Computed values

Compound, Space group, System, measured, Method, Remark, Result
Ba6IrPtAu2, R3, "Hg substituting for Au (site 2 of 2), 7.14% Hg", -, r²SCAN, -, density of states within about 0.4 eV of the Fermi level 0.643 states/eV per atom
VMoO5, P4/n, -, "ordered moment 0.41 μB (for V, 2 K, neutron powder diffraction)", r²SCAN, -, density of states within about 0.4 eV of the Fermi level 0.099 states/eV per atom; spin polarisation near the Fermi level 42.48 %; largest spin moment on one atom 0.871 μB
ordered W₀.₅Mo₀.₅, R3, "neutral antisite tungsten on the molybdenum sublattice (14-fold site), 32-atom cell", -, r2SCAN-L, -, density of states within about 0.4 eV of the Fermi level 0.526 states/eV per atom
Nb3CN2, P-62m, "(10-10) surface, 13.3 Å film", -, PBEsol, -, work function 4.0 eV
V₃TiC₂P₂, P3m1, "sulfur substituting for phosphorus (next to 3 Ti and 3 V), 1 in 8", -, optB88-vdW, -, density of states within about 0.4 eV of the Fermi level 0.429 states/eV per atom
manganese disulphide, P-3m1, -, MnS2 (Pa-3): band gap 2.0 eV (approximate value quoted from Zhou et al.), HSE03, -, theoretical band gap 0.0 eV
titanium copper sulfide TiCu₃S₄, P-43m, "selenium substituting for sulfur, 1 in 16", -, PBEsol, -, density of states within about 0.4 eV of the Fermi level 0.691 states/eV per atom
Sn3O4, Pbam, "(100) surface, 18.2 Å film", -, vdW-DF-C09, doubtful: it includes the strain energy of another functional's geometry, surface energy 0.5 J/m²
pyrite-type magnesium dioxide (110) surface, -, 3.4 Å film, -, mBEEF, -, electron affinity 2.6 eV
tantalum tungsten nitride TaWN, P4/nmm, "(100) slab, 9.2 Å film", -, r²SCAN, -, mean distance to the nearest neighbour 2.126 Å; distance between the film's outermost nuclei 7.664 Å; shortest distance between two atoms 1.998 Å
nickel gold antimonide Ni₃AuSb₈, R-3, "(0001) slab, 10.9 Å film", -, BEEF-vdW, -, density of states within about 0.2 eV of the Fermi level 0.604 states/eV per atom
tantalum nickel telluride TaNiTe₂, Pmna, "2D slab, 1 layer", -, r2SCAN+D3(BJ), -, density of states within about 0.2 eV of the Fermi level 0.500 states/eV per atom
A15 CoV₃, -, "arsenic substituting for cobalt, 1 in 8", -, HSE06, -, substitution energy -1.3 eV
Ni₆Ge₂Si, P-62m, -, -, PBEsol, -, lowest optical phonon at the zone centre (negative if imaginary) 115.6 cm⁻¹
intermetallic La₂AgIn₃ (11-20) surface, P3m1, 9.8 Å film, -, PBEsol, -, surface energy 1.1 J/m²
MnCu₂SiS₄, I-42m, "neutral missing manganese atom, 32-atom cell, from the pure elements", -, LDA, doubtful: it includes the strain energy of another functional's geometry, formation energy 1.4 eV
Ta2VO6, P42/mnm, "Lu substituting for Ta, 1 in 8", -, OFR2, not the ground state, net spin moment of the cell 10 μB; largest spin moment on one atom 2.163 μB
FeC₆Sn₂N₆, P-3, "2D slab, 1 layer", -, rev-vdW-DF2+U, -, electron affinity 1.9 eV
Sc₅As₄S (100) surface, I4/m, 8.5 Å film, -, HISS, -, density of states within about 0.2 eV of the Fermi level 0.233 states/eV per atom
Sc4TiIr5, P4/mmm, "(110) surface, 8.7 Å film", -, PBEsol, -, surface energy 2.1 J/m²
gamma-vanadium dihydride, Fm-3m, "tin substituting for vanadium, 1 in 16", -, r²SCAN, doubtful, density of states within about 0.4 eV of the Fermi level 0.371 states/eV per atom; spin polarisation near the Fermi level -17.52 %; net spin moment of the cell 16.28 μB
cadmium hafnium fluoride CdHfF₆, Fm-3m, -, -, rev-vdW-DF2, -, theoretical band gap 5.7 eV
cesium magnesium manganese fluoride Cs₂MgMnF₆, P4/mmm, -, -, PBEsol, -, elastic constant C44 41.37 GPa; highest zone-centre vibration of the computed cell 386.8 cm⁻¹; largest spin moment on one atom 4.564 μB; Poisson's ratio (Hill average) 0.283; longitudinal speed of sound in a polycrystal 4.856 km/s; transverse speed of sound in a polycrystal 2.671 km/s
intermetallic Nb₂MoCo (110) surface, Fm-3m, 4.4 Å film, -, PBEsol, -, mean distance to the nearest neighbour 2.491 Å; distance between the film's outermost nuclei 2.089 Å; shortest distance between two atoms 2.468 Å